DFT results

Task: estimate the r²SCAN+rVV10 result for BaB2Se6 (Cmce).
Answer: V/N 25 A^3/atom
In experiments on it, the volume is 24.85 Å³/atom (diffraction).

Task: estimate the HSE06 result for Na2GaAlSe4 (I-42m).
Answer: V/N 23 A^3/atom

Task: estimate the band alignment (HSE06, as a correction to r²SCAN+rVV10) result for a (0 1 0)-oriented orthorhombic K$_{2}$SrTeI$_{2}$ surface (Ibam) (against: InP) (remark: from the mean of two faces 0.4 eV apart).
Answer: HSE06 conduction band offset relative to InP for the most stable surface 2.87 eV, HSE06 valence band offset (hole barrier) from InP at the most stable surface -0.74 eV and HSE06 min(CBO, VBO) vs. InP -0.74 eV

Q: What does r2SCAN give for rhombohedral Sc$_{7}$Fe$_{6}$Ga (R-3)?
A: The formation energy from the elements is 0.0 eV/atom.

Q: What does r2SCAN give for orthorhombic CuVS$_{3}$ (C222$_{1}$)?
A: The formation energy from the elements is -0.7 eV/atom.

Q: What does r2SCAN give for orthorhombic GaVO$_{4}$ (Cmcm)?
A: The self-trapping energy of the electron polaron is 0.61 eV and the separation between the self-trapped electron level and the bottom of the conduction band is 1.51 eV.

Task: estimate the r²SCAN+rVV10 result for monoclinic Nb$_{3}$O$_{4}$(PO$_{4}$)$_{2}$F (P2$_{1}$/c).
Answer: shear modulus of elasticity 58 GPa and Young's modulus of elasticity 135 GPa

Q: What does r2SCAN give for triclinic AsTeSe$_{2}$ (P1)?
A: The high-frequency dielectric constant ε$_{∞}$ (r2SCAN) is 7.66.

Task: estimate the r2SCAN result for interstitial H in Fe6Ga2Al (C2/m).
Answer: E$_{b}$ of one added H atom -0.32 eV, relaxation volume Ω$_{rel}$ of an interstitial hydrogen atom 3.0 Å³, net spin moment change of the simulation cell after inserting one hydrogen atom 0.05 μ_B and decrease in total magnetic moment on adding one H atom -0.05 μ_B

Q: What does r2SCAN give for cubic ScHfZn$_{4}$ (F-43m)?
A: The B$_{0}$ is 105 GPa.

Task: estimate the HSE06 result for Ho2MgGeO6 (P21/c).
Answer: static ε$_{r}$ 16

Task: estimate the r2SCAN result for a (0 0 1)-oriented orthorhombic ZrPdAgAu surface (Pmn2$_{1}$).
Answer: surface energy γ 1.5 J m⁻²

Q: What does r2SCAN give for orthorhombic ScNi$_{4}$Si (Cmmm)?
A: The total magnetic moment per atom is 0.0 Bohr magnetons per atom.

Q: What does r2SCAN give for cubic Pd$_{13}$Te$_{3}$ (Fd-3m)?
A: The volumetric mass density is 11.22 g/cm3, the formation energy with respect to competing phases is 9 meV per atom, the atomisation energy per atom is 3.97 eV/atom and the DOS at E$_{F}$ is 0.54 per eV per atom.

Task: estimate the a search for surface states (r²SCAN+rVV10) result for monoclinic ordered Mg$_{0.5}$Zn$_{0.5}$BeSe$_{1.5}$S$_{0.5}$ (Pm) (remark: may differ on a face or cut of like energy).
Answer: calculated portion of the bandgap spanned by surface states 0.34 eV, calculated intrusion of filled surface bands into the bulk gap 0.17 eV and calculated extension of empty surface states into the gap from the conduction band edge 0.17 eV

Q: What does HSE06 give for trigonal Sm$_{6}$Ge$_{3}$Se$_{14}$ (P3) (remark: 4f levels left out)?
A: The calculated band gap is 1.7 eV.

Q: What does r2SCAN give for orthorhombic Sr$_{2}$SnO$_{4}$ (Cmce)?
A: The formation energy from the elements is -2.6 eV/atom.

Task: estimate the r²SCAN, with faces that a learned potential relaxed and DFT didn't result for trigonal ScHf$_{2}$Tl$_{2}$N$_{2}$ (P-3m1).
Answer: formation energy of a 5 nm nanoparticle from MLIP-relaxed slabs (no DFT relaxation) -0.964 eV/atom

Q: What does r²SCAN+rVV10 give for monoclinic VS$_{3}$ (P2$_{1}$/m)?
A: The total magnetic moment per atom is 0.0 Bohr magnetons per atom.

Q: What does r²SCANh give for orthorhombic MgNi$_{2}$O$_{4}$ (Imma)?
A: The calculated band gap is 1.9 eV.

Task: estimate the r2SCAN result for monoclinic Cu$_{2}$Mo$_{4}$O$_{13}$ (P2/c).
Answer: V/N 15 A^3/atom

Q: What does HSE06 give for orthorhombic Ba$_{3}$Cu$_{2}$ScInO$_{5}$Te$_{2}$ (Cmcm)?
A: The total magnetic moment per atom is 0.0 Bohr magnetons per atom.

Q: What does r²SCAN0 give for triclinic Ba$_{16}$CuHf$_{3}$O$_{24}$ (P-1)?
A: The V/N is 18 A^3/atom.

Q: What does r2SCAN give for monoclinic Rb$_{3}$CuF$_{6}$ (P2$_{1}$/c)?
A: The V/N is 18 A^3/atom.

Q: What does LDA give for ScZrW2MoC5 (Pm)?
A: The formation energy from the elements is -0.5 eV/atom.

Q: What does r2SCAN give for a (1 0 0)-oriented orthorhombic AcPt$_{2}$As$_{2}$ surface (Pnma)?
A: The surface energy γ is 1.0 J m⁻².

Q: What does r²SCAN+rVV10 give for cubic La$_{3}$Cu$_{3}$As$_{4}$ (I-43d)?
A: The volumetric mass density is 7.26 g/cm3, the formation energy with respect to competing phases is 95 meV per atom and the atomisation energy per atom is 4.78 eV/atom.

Q: What does r²SCAN+U give for Ruddlesden-Popper Sr$_{3}$Fe$_{2}$O$_{6}$?
A: The formation energy from the elements is -2.5 eV/atom.
In experiments on it, the formation enthalpy is -684.6 kcal/mol (298 K).

Task: estimate the HSE06 result for monoclinic NH$_{4}$Cd$_{2}$F$_{5}$ (P2$_{1}$/m).
Answer: calculated minimum direct band gap 5.83 eV and calculated energy gap including spin-orbit interaction 5.75 eV

Task: estimate the r2SCAN result for the (100) surface of Ca2ThMoO4(AsO4)(PO4) (I41md).
Answer: surface energy γ 0.6 J m⁻²

Q: What does r2SCAN give for CeRu2P2 (I4/mmm)?
A: The volumetric mass density is 8.31 g/cm3, the formation energy with respect to competing phases is -22 meV per atom, the atomisation energy per atom is 5.78 eV/atom and the DOS at E$_{F}$ is 0.61 per eV per atom.

Task: estimate the r2SCAN result for monoclinic CaV$_{3}$O$_{6}$ (C2/m).
Answer: total magnetic moment per atom 0.0 Bohr magnetons per atom